| compound | space group | case | functional | average volume per atom [Å3/atom] | observed |
|---|---|---|---|---|---|
| shandite-type Ni3Sn2S2 | R-3m | +0.75% biaxial strain in the (0001) plane | PET-OMat-S (machine-learned potential) | 16.8 | unstrained Ni3Sn2S2 (R-3m): volume 16.19 Å³/atom (diffraction) |
| CdS | P63/mmc | - | DFT-PBEsol | 20.1 | CdS (F-43m): volume 24.81 Å³/atom (diffraction) |